{"formula": "TaTiSi2", "sg": "Immm, no. 71", "xc": "r2SCAN", "enthalpy of formation [eV atom⁻¹]": -0.4}
{"formula": "BiSnCu2Au2", "sg": "I4mm, no. 107", "xc": "HSE06", "computed energy gap [eV]": 0.0}
{"formula": "ZrV3C4", "sg": "Pmm2", "xc": "HSE06", "enthalpy of formation [eV atom⁻¹]": -0.1}
{"formula": "RhCuAl4", "sg": "R-3m", "xc": "HSE12", "computed energy gap [eV]": 0.0}
{"formula": "AgY3O6", "sg": "P2/m, no. 10", "xc": "HSE06", "electron effective mass m* [m_e]": 0.98}
{"formula": "NiHfSrAs2", "sg": "I-4m2, no. 119", "xc": "SCAN+rVV10", "enthalpy of formation [eV atom⁻¹]": -1.0}
{"formula": "Pt2LuLa", "sg": "Amm2, no. 38", "xc": "HISS", "volume per atom [A^3/atom]": 23}
{"formula": "Au4Ta", "sg": "C2/m, no. 12", "case": "at the lattice parameters of VAu4", "xc": "SevenNet-l3i5 (machine-learned potential)", "max. Γ phonon freq. (computed cell) [cm^-1]": 146.1}
{"formula": "HgMg3SSe3", "sg": "Amm2, no. 38", "xc": "HSE06", "enthalpy of formation [eV atom⁻¹]": -1.1}
{"formula": "Hg3MgSeSTe2", "sg": "Pm, no. 6", "xc": "LDA", "volume per atom [A^3/atom]": 30}
{"formula": "AuBiS2", "sg": "R-3m", "xc": "r2SCAN+D4", "enthalpy of formation [eV atom⁻¹]": -0.3}
{"formula": "rhombohedral BaTiO3", "sg": "R3m", "case": "+1% biaxial strain in the (10-10) plane", "xc": "PET-OMat-S (machine-learned potential)", "volume per atom [A^3/atom]": 14, "lab value": "unstrained BaTiO3 (R3m): volume = 12.84 Å³/atom (diffraction)"}